Computed values

GGA-PBEsol run on InVO4 (Cmcm), at 15 GPa finished: theoretical smallest direct gap = 2.091 eV
HSE06+D3(BJ) run on MgCdSn4O6 (Pm), +1% biaxial strain in the (001) plane finished: theoretical smallest direct gap = 1.738 eV
MACE-MPA-0 (machine-learned potential) run on Ir7In (Fm-3m), on the lattice of Pt7In finished: shear modulus (Hill average) = 119.9 GPa, Young's modulus (Hill average) = 300.9 GPa, elastic constant C11 = 328.6 GPa, elastic constant C12 = 142.6 GPa, elastic constant C44 = 142.1 GPa, Poisson's ratio (Hill average) = 0.255
MS-PBEl run on zinc-blende mercury monoxide finished: reflectance at 589 nm = 21.98 %, refractive index at 589 nm = 2.338, extinction coefficient at 589 nm = 0.919, refractive index at 193 nm = 1.893, extinction coefficient at 193 nm = 0.381 [experiment: HgO (montroydite, Pnma): refractive index 2.5 (at 589 nm)]
MACE-MPA-0 (machine-learned potential) run on YAl3O6 (R-3) finished: elastic constant C44 = 66.61 GPa, Poisson's ratio (Hill average) = 0.260, longitudinal speed of sound in a polycrystal = 8.655 km/s, transverse speed of sound in a polycrystal = 4.932 km/s, elastic Debye temperature = 739.4 K
MACE-MPA-0 (machine-learned potential) run on Ga2AlB2As5 (Cm), Cm order with 50% unlike pairs finished: energy relative to the Cm order with 42% unlike pairs = -0.384 meV/atom
HSE06 run on Sc4Mn2Fe2Si3Ge (Pm), -1.5% biaxial strain in the (010) plane finished: density of states within about 0.4 eV of the Fermi level = 0.341 states/eV per atom, spin polarisation near the Fermi level = -35.43 %, largest spin moment on one atom = 3.915 μB
rVV10 run on PbSnS2 (Amm2), on the lattice of PbSnSe2 (remark: doubtful) finished: hole mass (harmonic mean over directions) = 0.372 m_e
LDA run on C15H10O2 (P-1) (remark: doubtful: it includes the strain energy of another functional's geometry) finished: formation energy = -0.2 eV/atom
GGA-PBEsol run on AgZn5Ga4 (R-3m) (remark: without LO-TO splitting) finished: highest zone-center phonon = 226 cm-1
AM05 run on CsY2TlTe4 (P-6m2) finished: electron effective mass = 0.53 m_e
HSE06 run on orthorhombic cadmium diphosphide, -1% biaxial strain in the (100) plane finished: volume = 23 Å³/atom [experiment: unstrained CdP2 (Pna21): volume 23.07 Å³/atom (diffraction)]
r²SCAN run on FeNi9Zn2 (P4/mmm), at 5 GPa finished: magnetic moment = 0.6 μB/atom
r²SCAN run on Ga6AsSb5 (Pmm2) finished: transverse speed of sound in a polycrystal = 2.590 km/s, elastic Debye temperature = 282.2 K
vdW-DF3-opt2 run on Zr2Co2Ag (P4/mbm) finished: volume = 16 Å³/atom
r²SCAN run on IrNi3Ge2Si2 (Pm), +2.4% uniaxial strain along [001] finished: lattice constant a = 5.269 Å, lattice constant b = 3.368 Å, lattice constant c = 6.033 Å, density = 8.838 g/cm³, mean distance to the nearest neighbour = 2.340 Å, shortest distance from Ni to its first shell of neighbours = 2.278 Å
BEEF-vdW run on Sc2SeTe2 (R3m) (remark: doubtful: it includes the strain energy of another functional's geometry) finished: formation energy = -1.3 eV/atom
GGA-PBEsol run on Nb3Ta2Mo4 (P-3m1) finished: elastic constant C44 = 106.5 GPa, Poisson's ratio (Hill average) = 0.339, longitudinal speed of sound in a polycrystal = 5.465 km/s, transverse speed of sound in a polycrystal = 2.698 km/s, elastic Debye temperature = 354.8 K
MACE-MPA-0 (machine-learned potential) run on RuPtRhAl (F-43m) finished: elastic constant C11 = 213.9 GPa, elastic constant C12 = 230.3 GPa, elastic constant C44 = 60.37 GPa
optPBE-vdW run on SrAg2SnS3Se (P1), +1.5% uniaxial strain along [010] finished: energy relative to the unstrained cell = 0.374 meV/atom, uniaxial stress, positive in tension = 0.346 GPa
HSEsol run on YLi2Sn2 (P4/nmm) (remark: doubtful) finished: density of states within about 0.2 eV of the Fermi level = 0.313 states/eV per atom
LDA run on Ti3S5Te (P31m) finished: density of states within about 0.2 eV of the Fermi level = 0.271 states/eV per atom
r²SCAN run on LaTlSe2 (R-3m) finished: theoretical smallest direct gap = 2.615 eV
PBEsol+DMFT run on Mn4FeCo3 (Pmmm) finished: largest lasting moment of a d shell in the paramagnet = 3.071 μB, largest instantaneous moment of a d shell = 3.346 μB
HSE06 run on cubic tripotassium hexafluoroaluminate, -1% biaxial strain in the (001) plane finished: density = 2.721 g/cm³, mean distance to the nearest neighbour = 2.120 Å, shortest distance from F to its first shell of neighbours = 1.805 Å, longest distance from F to its first shell of neighbours = 1.818 Å, strain normal to the (001) plane = 0.349 %
r2SCAN+D3(BJ) run on C10H8BCl2N2 (P-1), at 4 GPa (remark: doubtful: the gap is so narrow that the bands may be crossed or inverted) finished: theoretical band gap = 0.1 eV
HSE06+D3(BJ) run on C (I4/mmm) finished: density of states within about 0.2 eV of the Fermi level = 0.266 states/eV per atom, mean Fermi velocity = 13.38 10⁵ m/s
HSE06 run on Y2FeCoGe4 (C2), C2 order (remark: doubtful: it includes the strain energy of another functional's geometry) finished: formation energy = -0.4 eV/atom
r²SCAN run on CsY5S8 (C2/m), -3.6% biaxial strain in the (001) plane finished: energy relative to the unstrained cell = 24.91 meV/atom, mean in-plane stress, positive in tension = -4.136 GPa
r²SCAN run on Ta3NbO6 (P-1), -1.2% uniaxial strain along [100] finished: hole mass (harmonic mean over directions) = 1.368 m_e, energy relative to the unstrained cell = 1.724 meV/atom, uniaxial stress, positive in tension = -3.122 GPa
PET-MAD-S 1.6 (machine-learned potential) run on bismuth antimonate (BiSbO4) (I41/amd), on the lattice of BiVO4 finished: shear modulus (Hill average) = 30.40 GPa, Young's modulus (Hill average) = 86.66 GPa, elastic constant C11 = 312.0 GPa, elastic constant C12 = 99.24 GPa, elastic constant C13 = 144.3 GPa, elastic constant C33 = 358.5 GPa
HSE06 run on TiRh2Al (Fm-3m), on the lattice of TiCo2Al finished: theoretical band gap = 0.0 eV